At the PBEsol level, Co3Au3PdZn (P4mm, No. 99) (keeping the Co3Pt3PdZn lattice) shows a D(E) averaged from about 0.2 eV below to about 0.2 eV above EF of 0.980 states/eV per atom, a near-EF spin polarization of -70.10 % and a highest spin magnetic moment among all atomic sites of 1.765 μB.

At the PBE level, an atomically thin sheet of Bi3SbTe6 (ε_biax = -1.2% in plane) shows an EA of 4.10 eV.

According to PBE, WTiV2O8 (Pm, No. 6) (strained +5.4% in shear between [010] and [001]) has a nearest-neighbor distance averaged over all atoms of 1.916 Å, a shortest W nearest-neighbour distance of 1.893 Å and a largest W–ligand distance in the first coordination shell of 2.022 Å.

At the PET-OMat-S (machine-learned potential) level, Li7Mn4CoO12 (C2) (-1% biaxial strain in the (001) plane) (remark: not the ground state) shows a strain energy per atom of 1.781 meV per atom and a mean in-plane stress σ∥ (positive = tensile) of -3.279 GPa.

At the PBE+SOC level, Se (elemental selenium) (P3121, No. 152) (remark: doubtful: it relaxed to a cell whose proportions differ from the given one's by over 8%) shows a shear modulus (VRH average) of 6.19 GPa, a modulus of elasticity (Hill average) of 15.15 GPa, a stiffness matrix element C11 of 7.21 GPa, a stiffness matrix element C12 of 2.37 GPa and a stiffness matrix element C13 of 8.96 GPa. As measured, Se (P3121) has a shear modulus of 6.46 GPa (gray), a Young's modulus of 24 GPa, a C11 of 18.7 GPa (hexagonal, single crystal, 300 K), a C12 of 7.1 GPa (hexagonal, single crystal, 300 K) and a C13 of 26.2 GPa (hexagonal, single crystal, 300 K).

According to PBEsol, Ga2PAs (Cm) (-1.5% uniaxial strain along [100]) has a largest P–ligand distance in the first coordination shell of 2.378 Å and an average Poisson strain of 0.372 %.

According to GW (G0W0@PBE), BAs (boron monoarsenide) (F-43m, No. 216) (keeping the BP lattice) has a calculated energy gap of 1.67 eV. Experimentally, unstrained BAs (zincblende, F-43m) has a band gap of 1.83 eV (single crystal, UV-Vis transmission).

According to HSE06@PBE, HfZrO4 (hafnium zirconate) (P-4m2, No. 115) (at 5 GPa) has a calculated direct gap Eg,dir of 6.434 eV.